First-principles data

formula & space group & case & functional & remark & result & experimental value \\
\hline
Fe$_{3}$SO$_{6}$ & R3, No. 146 & at 5 GPa & HSEsol & - & theoretical VBM–CBM gap 0.0 eV & - \\
CoIr$_{2}$ & P$\bar{3}$m1, No. 164 & +3% biaxial strain parallel to (0001), zero out-of-plane strain & PBEsol & - & density of states within about 0.2 eV of the Fermi energy 1.158 states/eV per atom; Fermi-surface average of v$_{F}$ 4.233 10⁵ m/s; spin polarisation in the vicinity of the Fermi level -21.17 %; largest single-site spin moment (m$_{max}$) 1.690 Bohr magnetons; elastic strain energy 54.58 meV per atom; average in-plane stress (tensile positive) 21.01 GPa & - \\
Pb2SnTiO6 & P4/mmm & - & SevenNet-l3i5 (machine-learned potential) & - & minimum optical phonon frequency ω$_{min}$ at the Γ point (imaginary modes negative) -230.7 1/cm & - \\
InAlPAs & Pmm2 & +3.6% shear strain between [100] and [010] & LDA & - & theoretical VBM–CBM gap 0.8 eV & - \\
SnS$_{2}$ & I$\bar{4}$2d, No. 122 & - & LDA & - & static dielectric constant ε$_{0}$ 12 & SnS2 (P-3m1): static permittivity = 17.8 (in the basal plane, infrared reflectivity) \\
AlCu & P$\bar{1}$, No. 2 & +2% [001] uniaxial strain & PBE & - & cell volume per atom 14 Å³/atom & unstrained AlCu (C2/m): volume = 14.03 Å³/atom (diffraction) \\
ordered Mg$_{0.5}$Cd$_{0.5}$Sn$_{0.5}$Ge$_{0.5}$O$_{3}$ & R3, No. 146 & -1% [1$\bar{1}$00] uniaxial strain & RPBE & - & m$_{e}$* 0.24 m_e & - \\
PdBr$_{2}$ & C2/c, No. 15 & - & PBE+D3(BJ) & doubtful & static dielectric constant ε$_{0}$ 7 & - \\